Relaxed structures from a DFT study of interstitial Co in HfO2 (P42/nmc)

They can include metastable forms and reference structures, such as a clean host or a free molecule. Learned potentials proposed many of the starting structures, and made any amorphous part.

A periodic cell (CoHf20O40, charge -2, net moment 1 μB), relaxed in HSE06 with forces of up to 0.16 eV/Å left:
61
Lattice="3.5764 7.1528 -5.2019 3.5764 7.1528 5.2019 7.1528 -3.5764 -5.2019" pbc="T T T"
O 9.587 2.715 -7.946
O 8.047 4.682 -7.473
Hf 6.275 4.426 -6.495
Hf 9.825 4.433 -6.463
O 6.396 6.284 -5.595
O 6.173 2.636 -5.549
O 9.927 2.678 -5.398
O 9.891 6.145 -5.404
O 13.29 9.739 -5.404
O 8.378 8.034 -5.074
O 4.468 4.437 -4.983
O 8.072 0.958 -4.925
O 8.032 4.415 -4.94
O 11.602 7.909 -4.903
Hf 8.113 -0.965 -4.01
Hf 4.45 2.58 -4.015
Co 5.853 7.596 -3.991
Hf 11.472 9.775 -4.03
Hf 8.011 6.275 -3.945
Hf 7.809 9.602 -3.921
Hf 8.092 2.725 -3.765
Hf 4.142 6.044 -3.819
Hf 11.558 6.146 -3.806
O 2.705 2.602 -2.978
O 6.189 2.899 -3.014
O 6.199 5.948 -2.971
O 9.782 9.927 -2.936
O 6.195 10.273 -2.891
O 6.398 -0.861 -2.789
O 9.934 2.835 -2.846
O 9.769 6.227 -2.804
O 4.623 0.952 -2.416
O 8.06 1.204 -2.259
O 8.044 4.401 -2.271
O 4.279 4.504 -2.318
O 4.465 7.949 -2.288
O 11.567 7.958 -2.342
O 8.094 8.092 -2.325
O 8.118 11.872 -2.289
Hf 2.815 0.911 -1.41
Hf 6.151 4.412 -1.406
Hf 6.358 0.771 -1.262
Hf 9.825 4.426 -1.251
Hf 6.272 7.968 -1.311
Hf 9.829 7.993 -1.287
Hf 6.313 11.607 -1.324
Hf 2.552 4.536 -1.249
O 2.658 2.726 -0.381
O 6.496 2.667 -0.419
O 6.177 6.178 -0.363
O 6.371 9.786 -0.38
O 9.879 6.283 -0.214
O 8.032 7.945 0.214
O 4.511 4.33 0.271
O 8.134 4.492 0.34
O 4.545 8.01 0.321
O 0.528 0.77 0.377
Hf 4.547 6.126 1.244
Hf 8.177 6.231 1.365
O 6.319 6.466 2.205
O 4.499 8.203 3.026

A periodic cell (CoHf20O40, charge -1, net moment 2 μB), relaxed in HSE06 with forces of up to 0.13 eV/Å left:
61
Lattice="3.5764 7.1528 -5.2019 3.5764 7.1528 5.2019 7.1528 -3.5764 -5.2019" pbc="T T T"
O 9.583 2.61 -7.941
O 8.031 4.581 -7.585
Hf 6.305 4.375 -6.469
Hf 9.782 4.409 -6.441
Hf 9.89 7.965 -6.328
O 6.529 6.274 -5.762
O 6.211 2.602 -5.463
O 9.888 2.648 -5.4
O 9.8 6.141 -5.36
O 13.242 9.81 -5.357
O 8.041 4.334 -4.965
O 4.493 4.518 -5.001
O 8.28 7.994 -4.863
O 8.135 0.864 -4.797
O 11.444 8.011 -4.753
Co 6.244 7.788 -4.39
Hf 4.487 2.647 -4.016
Hf 11.488 9.937 -4.004
Hf 8.139 -1.065 -3.907
Hf 8.107 6.092 -3.92
Hf 4.689 -0.865 -3.838
Hf 8.08 2.609 -3.755
Hf 4.189 6.144 -3.756
Hf 11.584 6.217 -3.817
Hf 7.918 9.729 -3.811
O 6.19 6.065 -3.13
O 2.732 2.57 -2.982
O 6.207 2.924 -2.972
O 9.918 2.75 -2.811
O 9.78 6.207 -2.763
O 9.847 9.804 -2.804
O 6.192 10.354 -2.847
O 6.406 -0.863 -2.708
O 4.664 0.952 -2.404
O 8.197 11.807 -2.355
O 4.314 4.49 -2.345
O 8.058 4.47 -2.333
O 4.345 7.9 -2.325
O 8.049 8.075 -2.272
O 11.613 7.748 -2.165
O 8.013 1.261 -2.106
Hf 2.77 0.852 -1.671
Hf 6.186 4.431 -1.414
Hf 6.19 8.064 -1.405
Hf 9.845 4.451 -1.27
Hf 9.811 7.977 -1.277
Hf 6.375 11.696 -1.333
Hf 2.622 4.42 -1.167
O 5.976 6.243 -0.54
O 2.657 2.516 -0.333
O 6.311 2.725 -0.298
O 6.286 9.871 -0.341
O 9.899 6.237 -0.151
O 7.989 4.588 0.229
O 8.025 7.973 0.231
O 0.687 0.708 0.282
O 4.386 4.358 0.258
O 4.453 8.072 0.263
Hf 4.51 6.198 1.168
O 6.341 6.506 2.021
O 4.45 8.116 2.879

A periodic cell (CoHf20O40, charge +2, net moment 1 μB), relaxed in HSE06 with forces of up to 0.14 eV/Å left:
61
Lattice="3.5764 7.1528 -5.2019 3.5764 7.1528 5.2019 7.1528 -3.5764 -5.2019" pbc="T T T"
O 9.754 2.634 -7.954
O 8.013 4.499 -7.556
Hf 6.246 4.504 -6.478
Hf 9.786 4.466 -6.491
O 6.27 6.419 -5.672
O 6.264 2.675 -5.419
O 9.807 2.672 -5.408
O 9.833 6.245 -5.395
O 13.422 9.83 -5.376
O 4.521 4.491 -4.962
O 11.614 8.068 -4.964
O 8.071 0.874 -4.939
O 7.99 4.477 -4.947
O 8.111 8.038 -4.813
Co 6.24 8.023 -4.505
Hf 4.559 2.656 -3.969
Hf 11.603 6.269 -3.971
Hf 8.031 2.681 -3.936
Hf 11.609 9.818 -3.859
Hf 7.896 -0.855 -3.834
Hf 4.314 6.181 -3.812
Hf 8.173 6.199 -3.822
Hf 8.176 9.88 -3.826
O 6.242 6.464 -3.093
O 6.251 9.558 -3.115
O 2.7 2.64 -3.05
O 6.178 -0.909 -2.787
O 9.755 2.647 -2.799
O 6.309 2.679 -2.806
O 9.893 6.228 -2.785
O 9.882 9.848 -2.761
O 4.553 0.925 -2.43
O 4.473 4.492 -2.353
O 11.627 7.981 -2.35
O 8.011 11.566 -2.358
O 8.058 0.749 -2.329
O 8.017 4.56 -2.337
O 4.384 8.016 -2.279
O 8.111 8.021 -2.291
Hf 2.673 0.886 -1.778
Hf 6.273 0.861 -1.288
Hf 2.661 4.422 -1.272
Hf 6.238 4.376 -1.271
Hf 9.797 4.466 -1.278
Hf 6.246 8.026 -1.342
Hf 9.853 8.025 -1.283
Hf 6.254 11.689 -1.26
O 2.625 2.509 -0.478
O 6.272 6.199 -0.404
O 6.26 9.857 -0.414
O 6.226 2.652 -0.184
O 9.821 6.24 -0.196
O 4.4 4.426 0.239
O 8.041 4.411 0.235
O 8.019 8.03 0.243
O 4.501 8.03 0.253
O 0.796 0.87 0.402
Hf 8.037 6.213 1.223
Hf 4.35 6.255 1.251
O 6.216 6.261 2.164
O 4.366 7.972 2.782

A periodic cell (CoHf20O40, charge +2, net moment 3 μB), relaxed in HSE06 with forces of up to 0.15 eV/Å left:
61
Lattice="3.5764 7.1528 -5.2019 3.5764 7.1528 5.2019 7.1528 -3.5764 -5.2019" pbc="T T T"
O 9.773 2.657 -8.011
O 8.011 4.482 -7.569
Hf 9.809 4.445 -6.54
Hf 6.253 4.489 -6.477
O 6.249 6.363 -5.573
O 6.243 2.651 -5.448
O 9.829 2.681 -5.445
O 9.825 6.211 -5.42
O 13.421 9.785 -5.433
O 8.082 0.889 -4.968
O 4.508 4.445 -4.987
O 7.988 4.445 -4.971
O 11.557 8.06 -4.976
O 8.121 8.032 -4.874
Co 6.245 8.03 -4.183
Hf 11.633 6.273 -3.955
Hf 7.883 -0.82 -3.874
Hf 4.532 2.648 -3.946
Hf 8.033 2.668 -3.936
Hf 4.324 6.136 -3.884
Hf 8.186 6.152 -3.871
Hf 11.61 9.819 -3.894
Hf 8.163 9.923 -3.887
O 2.697 2.645 -2.957
O 6.242 6.367 -3.021
O 6.248 9.691 -3.018
O 6.183 -0.91 -2.81
O 9.779 2.642 -2.835
O 6.287 2.688 -2.835
O 9.887 6.234 -2.812
O 9.867 9.821 -2.813
O 8.027 0.796 -2.361
O 4.516 0.91 -2.407
O 4.461 4.494 -2.378
O 8.044 4.531 -2.363
O 11.631 7.996 -2.365
O 8.031 11.566 -2.38
O 4.438 8.034 -2.321
O 8.054 8.016 -2.325
Hf 2.672 0.878 -1.622
Hf 6.245 0.861 -1.265
Hf 2.66 4.422 -1.278
Hf 6.246 4.42 -1.334
Hf 9.826 4.472 -1.263
Hf 6.247 8.029 -1.254
Hf 9.833 8.04 -1.337
Hf 6.248 11.642 -1.329
O 2.668 2.546 -0.367
O 6.28 6.195 -0.338
O 6.216 9.865 -0.335
O 6.225 2.699 -0.232
O 9.823 6.274 -0.219
O 8.089 4.423 0.225
O 4.41 4.464 0.215
O 4.523 8.03 0.247
O 7.974 8.033 0.243
O 0.791 0.875 0.334
Hf 8.017 6.214 1.242
Hf 4.384 6.263 1.26
O 6.223 6.261 2.243
O 4.404 7.992 2.8

A periodic cell (CoHf20O40, charge +7, net moment 2 μB), relaxed in DD-RSH-CAM with forces of up to 0.16 eV/Å left:
61
Lattice="3.5764 7.1528 -5.2019 3.5764 7.1528 5.2019 7.1528 -3.5764 -5.2019" pbc="T T T"
O 8.181 4.308 -7.632
Hf 6.389 4.307 -6.443
Hf 9.832 4.715 -6.41
O 10.232 2.672 -5.832
O 6.354 6.243 -5.579
O 13.592 9.933 -5.599
O 6.3 2.578 -5.318
O 9.827 6.395 -5.312
O 4.6 4.417 -5.096
O 8.167 4.412 -5.062
O 8.036 7.995 -5.103
O 8.215 0.983 -4.997
O 11.708 8.173 -5.041
Hf 4.626 6.341 -4.464
Hf 8.111 -0.77 -3.988
Hf 4.532 2.618 -3.999
Hf 8.122 6.207 -3.928
Hf 11.689 6.422 -3.901
Hf 7.957 9.574 -3.87
Hf 11.443 9.878 -3.864
Hf 8.001 2.71 -3.795
O 2.963 5.736 -3.086
O 9.89 2.781 -3.005
O 6.004 5.799 -2.968
O 2.79 2.805 -2.778
O 9.876 6.317 -2.796
O 6.41 -0.973 -2.722
O 6.252 2.857 -2.719
O 6.184 9.801 -2.696
O 9.726 9.821 -2.697
O 4.645 0.934 -2.51
O 8.187 4.544 -2.46
O 7.921 7.914 -2.491
O 11.535 8.123 -2.451
O 8.023 1.014 -2.424
O 4.447 7.71 -2.405
O 8.098 11.747 -2.333
Co 4.561 6.071 -1.752
Hf 2.863 0.929 -1.42
O 4.513 4.373 -1.426
Hf 9.985 4.599 -1.383
Hf 9.734 8.021 -1.372
Hf 6.287 0.994 -1.258
Hf 2.45 4.315 -1.293
Hf 6.596 4.379 -1.263
Hf 6.183 11.712 -1.319
Hf 6.293 8.28 -1.181
O 5.952 6.263 -0.439
O 9.897 6.349 -0.156
O 2.817 2.716 -0.117
O 6.236 2.711 -0.054
O 6.321 9.971 -0.132
O 1.02 1.066 0.064
O 7.946 8.004 0.118
O 4.487 8.266 0.127
O 8.074 4.517 0.196
Hf 4.587 6.581 1.345
O 4.519 4.498 1.442
Hf 8.241 6.257 1.359
O 6.412 6.391 2.255
O 4.592 8.158 2.727

A periodic cell (CoHf20O40, charge +6, net moment 1 μB), relaxed in DD-RSH-CAM with forces of up to 0.24 eV/Å left:
61
Lattice="3.5764 7.1528 -5.2019 3.5764 7.1528 5.2019 7.1528 -3.5764 -5.2019" pbc="T T T"
O 9.72 2.585 -7.925
O 8.02 4.373 -7.475
Hf 9.892 4.462 -6.6
O 6.229 6.224 -6.631
Hf 6.194 4.142 -6.541
O 6.231 2.435 -5.384
O 9.634 6.166 -5.416
O 13.423 9.741 -5.383
O 9.735 2.783 -5.333
O 7.951 8.045 -5.065
O 8.119 0.807 -5.044
O 11.55 7.945 -5.021
O 4.87 4.454 -4.705
O 7.563 4.462 -4.691
Hf 4.474 2.441 -3.99
Hf 8.033 2.486 -3.958
Hf 8.035 -0.959 -3.94
Hf 4.181 6.353 -3.919
O 6.207 6.394 -3.869
Hf 8.231 6.375 -3.895
Hf 11.728 6.283 -3.79
Hf 11.514 9.717 -3.833
Hf 7.9 9.824 -3.81
Co 6.213 4.665 -3.462
O 6.228 2.931 -2.883
O 6.301 -1.007 -2.784
O 9.7 2.85 -2.757
O 9.746 9.747 -2.771
O 2.823 2.811 -2.701
O 9.899 6.151 -2.742
O 6.116 9.801 -2.707
O 4.527 0.891 -2.489
O 7.905 0.968 -2.451
O 4.495 7.884 -2.449
O 7.955 7.953 -2.425
O 11.587 7.981 -2.383
O 4.796 4.939 -2.269
O 7.585 4.979 -2.264
O 7.92 11.503 -2.235
Hf 6.076 11.611 -1.367
Hf 2.766 1.144 -1.32
Hf 9.954 4.439 -1.291
Hf 9.761 7.891 -1.329
Hf 6.189 0.796 -1.195
Hf 2.629 4.542 -1.228
Hf 6.221 8.129 -1.19
Hf 6.195 4.455 -0.804
O 9.792 6.193 -0.153
O 6.186 2.568 -0.101
O 2.689 2.726 -0.105
O 6.126 6.329 -0.059
O 6.382 9.9 -0.121
O 0.873 0.886 0.078
O 7.979 7.906 0.146
O 4.444 8.171 0.148
O 8.009 4.385 0.311
O 4.37 4.503 0.341
Hf 8.148 6.174 1.326
Hf 4.343 6.421 1.26
O 6.221 6.143 2.342
O 4.567 8.063 2.737

A periodic cell (CoHf20O40, charge +5), relaxed in DD-RSH-CAM with forces of up to 0.29 eV/Å left:
61
Lattice="3.5764 7.1528 -5.2019 3.5764 7.1528 5.2019 7.1528 -3.5764 -5.2019" pbc="T T T"
O 8.19 4.312 -7.632
Hf 6.406 4.303 -6.458
Hf 9.881 4.659 -6.458
O 6.364 6.228 -5.568
O 13.452 9.925 -5.529
O 6.302 2.556 -5.358
O 9.77 6.344 -5.378
O 4.619 4.405 -5.12
O 8.142 4.374 -5.056
O 8.041 7.997 -5.09
O 8.264 0.974 -4.972
O 11.691 8.109 -5.038
Hf 4.535 6.277 -4.369
Hf 8.133 -0.82 -3.996
Hf 4.515 2.607 -4
Hf 8.055 6.176 -3.96
Hf 11.695 6.418 -3.865
Hf 7.995 9.591 -3.891
Hf 11.573 9.864 -3.898
Hf 8.01 2.683 -3.81
O 3.096 5.802 -2.964
O 5.993 5.836 -2.967
O 9.875 2.766 -2.932
O 6.388 -0.941 -2.775
O 2.774 2.78 -2.789
O 6.252 2.848 -2.771
O 9.862 6.329 -2.833
O 9.768 9.82 -2.742
O 6.236 9.872 -2.729
O 4.615 0.948 -2.482
O 8.169 4.557 -2.464
O 7.921 7.938 -2.496
O 8.014 1.005 -2.401
O 11.57 8.144 -2.441
O 4.516 7.89 -2.34
O 8.111 11.747 -2.333
Co 4.53 6.106 -1.76
Hf 2.827 0.907 -1.393
O 4.533 4.33 -1.358
Hf 9.947 4.586 -1.378
Hf 9.742 8.024 -1.414
Hf 6.275 0.953 -1.258
Hf 2.538 4.379 -1.301
Hf 6.525 4.388 -1.28
Hf 6.174 11.704 -1.333
Hf 6.253 8.278 -1.225
O 3.163 6.287 -0.491
O 5.89 6.292 -0.487
O 9.92 6.351 -0.201
O 6.346 9.972 -0.161
O 2.789 2.683 -0.143
O 6.302 2.681 -0.081
O 0.979 1.001 0.089
O 7.949 7.991 0.128
O 8.04 4.562 0.194
O 4.512 8.31 0.183
Hf 4.543 6.59 1.306
O 4.535 4.511 1.437
Hf 8.224 6.281 1.35
O 6.392 6.408 2.221
O 4.557 8.14 2.758

A periodic cell (CoHf20O40, charge +4, net moment 1 μB), relaxed in DD-RSH-CAM with forces of up to 0.13 eV/Å left:
61
Lattice="3.5764 7.1528 -5.2019 3.5764 7.1528 5.2019 7.1528 -3.5764 -5.2019" pbc="T T T"
O 9.725 2.585 -7.89
O 8.029 4.523 -7.569
Hf 6.254 4.495 -6.481
Hf 9.785 4.484 -6.471
O 6.291 6.551 -5.707
O 6.27 2.664 -5.384
O 9.802 2.685 -5.376
O 9.812 6.283 -5.362
O 13.456 9.89 -5.303
O 8.107 0.86 -4.958
O 4.562 4.516 -4.964
O 7.956 4.498 -4.97
O 11.658 8.092 -4.985
O 8.015 8.057 -4.766
Co 6.237 8.029 -4.524
Hf 4.596 2.642 -3.968
Hf 8.03 2.689 -3.972
Hf 11.605 6.305 -3.976
Hf 7.851 -0.838 -3.841
Hf 4.256 6.156 -3.767
Hf 8.228 6.19 -3.83
Hf 11.608 9.818 -3.833
Hf 8.234 9.901 -3.776
O 6.249 6.69 -3.264
O 6.242 9.364 -3.259
O 2.715 2.678 -3.061
O 6.173 -0.891 -2.77
O 6.358 2.648 -2.755
O 9.903 6.207 -2.765
O 9.701 2.678 -2.749
O 9.91 9.895 -2.693
O 4.585 0.95 -2.448
O 4.514 4.521 -2.355
O 7.947 4.638 -2.363
O 11.614 7.955 -2.356
O 7.976 11.547 -2.362
O 8.122 0.671 -2.345
O 4.359 7.985 -2.251
O 8.139 8.045 -2.275
Hf 2.673 0.879 -1.927
Hf 6.33 0.853 -1.347
Hf 2.657 4.431 -1.271
Hf 9.736 4.471 -1.34
Hf 6.245 8.026 -1.321
Hf 9.853 8.009 -1.262
Hf 6.222 4.318 -1.203
Hf 6.269 11.737 -1.198
O 2.588 2.362 -0.5
O 6.252 6.185 -0.461
O 6.292 9.869 -0.456
O 9.841 6.202 -0.164
O 6.192 2.588 -0.107
O 4.356 4.395 0.237
O 8 4.384 0.208
O 8.013 8.009 0.251
O 4.517 8.05 0.271
O 0.884 0.854 0.463
Hf 8.038 6.176 1.215
Hf 4.306 6.266 1.254
O 6.202 6.228 2.139
O 4.332 7.939 2.773

A periodic cell (CoHf20O40, charge +3), relaxed in DD-RSH-CAM with forces of up to 0.20 eV/Å left:
61
Lattice="3.5764 7.1528 -5.2019 3.5764 7.1528 5.2019 7.1528 -3.5764 -5.2019" pbc="T T T"
O 9.736 2.598 -7.911
O 8.016 4.508 -7.55
Hf 6.243 4.522 -6.479
Hf 9.776 4.472 -6.474
O 6.266 6.535 -5.723
O 6.273 2.673 -5.395
O 9.799 2.678 -5.386
O 9.834 6.253 -5.367
O 13.432 9.859 -5.33
O 4.559 4.518 -4.957
O 11.632 8.08 -4.961
O 8.107 0.854 -4.935
O 7.956 4.504 -4.948
O 8.091 8.041 -4.778
Co 6.238 8.029 -4.546
Hf 4.594 2.66 -3.972
Hf 8.03 2.689 -3.96
Hf 11.602 6.283 -3.976
Hf 7.86 -0.861 -3.824
Hf 4.276 6.191 -3.786
Hf 8.216 6.212 -3.813
Hf 11.607 9.818 -3.833
Hf 8.212 9.87 -3.796
O 6.248 6.664 -3.246
O 6.244 9.389 -3.241
O 2.716 2.68 -3.069
O 6.165 -0.909 -2.768
O 6.342 2.662 -2.773
O 9.717 2.662 -2.766
O 9.91 6.222 -2.762
O 9.897 9.874 -2.716
O 4.581 0.936 -2.453
O 7.98 11.544 -2.354
O 8.088 0.688 -2.321
O 4.51 4.524 -2.348
O 7.98 4.617 -2.34
O 4.359 7.995 -2.252
O 8.137 8.032 -2.271
O 11.626 7.965 -2.337
Hf 2.674 0.879 -1.906
Hf 6.291 0.848 -1.301
Hf 2.668 4.407 -1.268
Hf 9.777 4.477 -1.292
Hf 6.244 8.027 -1.348
Hf 9.861 8.023 -1.264
Hf 6.24 4.335 -1.227
Hf 6.252 11.721 -1.222
O 2.618 2.378 -0.516
O 6.27 6.188 -0.465
O 6.275 9.867 -0.459
O 9.819 6.233 -0.168
O 6.216 2.619 -0.135
O 4.359 4.394 0.244
O 8.026 4.397 0.233
O 4.525 8.032 0.268
O 8.006 8.03 0.251
O 0.808 0.87 0.446
Hf 8.039 6.2 1.215
Hf 4.309 6.249 1.25
O 6.201 6.225 2.131
O 4.338 7.952 2.764

A periodic cell (CoHf20O40, charge +3, net moment 4 μB), relaxed in DD-RSH-CAM with forces of up to 0.15 eV/Å left:
61
Lattice="3.5764 7.1528 -5.2019 3.5764 7.1528 5.2019 7.1528 -3.5764 -5.2019" pbc="T T T"
O 9.735 2.604 -7.915
O 8.022 4.506 -7.56
Hf 6.251 4.518 -6.474
Hf 9.785 4.468 -6.481
O 6.28 6.466 -5.751
O 6.273 2.666 -5.393
O 9.799 2.681 -5.384
O 9.826 6.25 -5.364
O 13.441 9.837 -5.332
O 4.546 4.498 -4.96
O 11.618 8.081 -4.971
O 8.092 0.864 -4.935
O 7.972 4.489 -4.946
O 8.086 8.042 -4.8
Co 6.239 8.029 -4.494
Hf 4.59 2.65 -3.974
Hf 11.604 6.286 -3.98
Hf 8.029 2.684 -3.948
Hf 7.843 -0.828 -3.812
Hf 4.265 6.147 -3.783
Hf 8.229 6.176 -3.804
Hf 11.609 9.817 -3.84
Hf 8.222 9.914 -3.791
O 6.245 6.571 -3.184
O 6.246 9.484 -3.181
O 2.71 2.653 -3.086
O 6.159 -0.9 -2.76
O 6.333 2.671 -2.773
O 9.726 2.655 -2.768
O 9.913 6.217 -2.757
O 9.9 9.872 -2.72
O 4.571 0.941 -2.449
O 4.491 4.51 -2.355
O 7.998 11.557 -2.362
O 8.066 0.707 -2.324
O 8.004 4.603 -2.341
O 4.37 8 -2.268
O 8.126 8.033 -2.284
O 11.619 7.97 -2.349
Hf 2.672 0.879 -1.896
Hf 6.274 0.863 -1.285
Hf 2.658 4.405 -1.265
Hf 9.793 4.463 -1.277
Hf 6.246 8.027 -1.332
Hf 9.852 8.023 -1.271
Hf 6.243 4.352 -1.246
Hf 6.25 11.705 -1.239
O 2.614 2.449 -0.544
O 6.272 6.188 -0.454
O 6.269 9.867 -0.45
O 9.827 6.235 -0.166
O 6.207 2.642 -0.135
O 4.373 4.416 0.24
O 8.037 4.395 0.224
O 8.007 8.024 0.246
O 4.519 8.037 0.26
O 0.817 0.868 0.42
Hf 8.039 6.196 1.21
Hf 4.315 6.26 1.248
O 6.208 6.251 2.114
O 4.345 7.951 2.766

A periodic cell (CoHf20O40, charge +2, net moment 3 μB), relaxed in DD-RSH-CAM with forces of up to 0.15 eV/Å left:
61
Lattice="3.5764 7.1528 -5.2019 3.5764 7.1528 5.2019 7.1528 -3.5764 -5.2019" pbc="T T T"
O 9.774 2.659 -8.025
O 8.013 4.479 -7.566
Hf 9.817 4.446 -6.541
Hf 6.252 4.49 -6.482
O 6.237 6.353 -5.574
O 6.244 2.656 -5.455
O 9.827 2.677 -5.452
O 9.825 6.214 -5.427
O 13.431 9.787 -5.443
O 8.072 0.89 -4.969
O 4.49 4.435 -4.99
O 7.999 4.443 -4.971
O 11.569 8.062 -4.974
O 8.107 8.026 -4.858
Co 6.246 8.029 -4.134
Hf 11.635 6.275 -3.954
Hf 7.876 -0.813 -3.874
Hf 4.529 2.642 -3.942
Hf 8.033 2.668 -3.938
Hf 4.319 6.126 -3.898
Hf 8.193 6.146 -3.873
Hf 11.61 9.819 -3.896
Hf 8.169 9.935 -3.901
O 2.693 2.632 -2.96
O 6.241 6.352 -3.025
O 6.25 9.703 -3.023
O 6.18 -0.911 -2.818
O 9.78 2.637 -2.845
O 6.286 2.694 -2.846
O 9.889 6.236 -2.818
O 9.866 9.819 -2.827
O 8.018 0.797 -2.358
O 4.515 0.911 -2.395
O 4.456 4.492 -2.381
O 8.051 4.53 -2.36
O 11.63 8 -2.362
O 8.035 11.568 -2.382
O 4.449 8.037 -2.313
O 8.043 8.014 -2.317
Hf 2.671 0.878 -1.616
Hf 6.245 0.867 -1.266
Hf 2.661 4.421 -1.28
Hf 6.247 4.428 -1.338
Hf 9.824 4.465 -1.265
Hf 9.825 8.039 -1.338
Hf 6.245 11.634 -1.334
Hf 6.246 8.03 -1.235
O 2.682 2.556 -0.371
O 6.283 6.198 -0.333
O 6.217 9.862 -0.332
O 6.216 2.698 -0.242
O 9.823 6.271 -0.225
O 8.077 4.422 0.227
O 4.428 4.476 0.212
O 0.809 0.882 0.347
O 4.511 8.031 0.256
O 7.987 8.03 0.253
Hf 8.012 6.21 1.245
Hf 4.386 6.268 1.264
O 6.224 6.272 2.242
O 4.403 7.992 2.811

A periodic cell (CoHf20O40, charge +1, net moment 2 μB), relaxed in DD-RSH-CAM with forces of up to 0.13 eV/Å left:
61
Lattice="3.5764 7.1528 -5.2019 3.5764 7.1528 5.2019 7.1528 -3.5764 -5.2019" pbc="T T T"
O 9.845 2.729 -8.072
O 8.037 4.462 -7.565
Hf 6.269 4.437 -6.484
Hf 9.871 4.465 -6.548
O 6.234 2.645 -5.468
O 9.862 2.712 -5.467
O 6.242 6.217 -5.522
O 13.485 9.815 -5.476
O 9.805 6.242 -5.449
O 8.055 0.936 -4.99
O 4.473 4.403 -5.008
O 8.04 4.421 -4.989
O 11.577 8.079 -4.957
O 7.944 8.034 -4.807
Hf 4.422 6.131 -3.975
Hf 8.1 9.955 -3.972
Hf 7.99 -0.785 -3.935
Hf 4.48 2.676 -3.854
Hf 8.05 2.678 -3.912
Hf 8.108 6.142 -3.934
Hf 11.633 6.319 -3.869
Hf 11.626 9.831 -3.884
Co 6.261 8.044 -3.49
O 6.255 6.035 -2.979
O 6.267 10.053 -2.98
O 2.668 2.605 -2.878
O 9.822 2.614 -2.867
O 6.276 2.743 -2.867
O 9.831 9.78 -2.871
O 6.268 -0.949 -2.845
O 9.83 6.31 -2.846
O 8 0.9 -2.364
O 4.418 4.436 -2.393
O 8.102 4.457 -2.365
O 11.64 8.048 -2.365
O 8.107 11.65 -2.393
O 4.52 0.921 -2.254
O 4.591 8.05 -2.202
O 7.932 8.037 -2.201
Hf 6.241 4.461 -1.382
Hf 6.285 11.623 -1.383
Hf 2.684 0.89 -1.32
Hf 6.291 0.887 -1.27
Hf 2.677 4.496 -1.283
Hf 9.811 4.468 -1.267
Hf 9.806 8.045 -1.345
Hf 6.262 8.043 -0.965
O 2.701 2.716 -0.321
O 6.188 2.693 -0.274
O 6.301 6.184 -0.23
O 9.868 6.267 -0.248
O 6.218 9.901 -0.231
O 8.097 4.429 0.244
O 4.469 4.53 0.193
O 0.999 0.899 0.396
O 8.005 8.025 0.376
O 4.513 8.058 0.375
Hf 8.043 6.188 1.333
Hf 4.468 6.255 1.35
O 6.278 6.33 2.324
O 4.425 8.015 2.947

A periodic cell (CoHf20O40, net moment 1 μB), relaxed in DD-RSH-CAM with forces of up to 0.18 eV/Å left:
61
Lattice="3.5764 7.1528 -5.2019 3.5764 7.1528 5.2019 7.1528 -3.5764 -5.2019" pbc="T T T"
O 9.694 2.713 -7.999
O 8.012 4.565 -7.547
Hf 6.28 4.391 -6.47
Hf 9.794 4.39 -6.488
O 6.466 6.288 -5.711
O 6.204 2.607 -5.451
O 9.891 2.617 -5.443
O 9.829 6.136 -5.396
O 13.298 9.781 -5.41
O 8.048 4.342 -4.956
O 4.502 4.494 -4.969
O 8.102 0.843 -4.894
O 11.532 7.984 -4.877
O 8.278 7.995 -4.808
Co 6.252 7.862 -4.423
Hf 4.496 2.638 -3.982
Hf 8.07 -0.983 -3.859
Hf 8.124 6.088 -3.923
Hf 11.589 6.209 -3.863
Hf 11.55 9.817 -3.948
Hf 8.053 2.586 -3.826
Hf 4.272 6.158 -3.799
Hf 8.017 9.774 -3.808
O 6.234 6.288 -3.078
O 2.708 2.644 -2.922
O 6.237 2.892 -2.937
O 6.233 10.228 -2.863
O 6.303 -0.893 -2.768
O 9.852 2.721 -2.837
O 9.804 6.31 -2.811
O 9.852 9.844 -2.821
O 4.613 0.979 -2.381
O 4.38 4.538 -2.328
O 8.052 4.537 -2.326
O 4.427 8.035 -2.282
O 11.625 7.964 -2.285
O 8.141 11.764 -2.336
O 7.983 1.081 -2.243
O 8.022 8.177 -2.241
Hf 2.726 0.844 -1.676
Hf 6.221 4.388 -1.353
Hf 6.223 8.014 -1.281
Hf 9.821 7.989 -1.305
Hf 6.296 11.623 -1.332
Hf 6.282 0.794 -1.169
Hf 2.643 4.361 -1.214
Hf 9.819 4.424 -1.242
O 6.094 6.193 -0.441
O 2.644 2.492 -0.313
O 6.318 2.672 -0.278
O 6.279 9.846 -0.291
O 9.813 6.245 -0.206
O 4.414 4.352 0.252
O 8.018 4.478 0.261
O 4.487 8.028 0.295
O 7.982 7.979 0.271
O 0.663 0.784 0.351
Hf 4.45 6.168 1.201
Hf 8.169 6.221 1.315
O 6.285 6.455 2.093
O 4.405 8.132 2.882
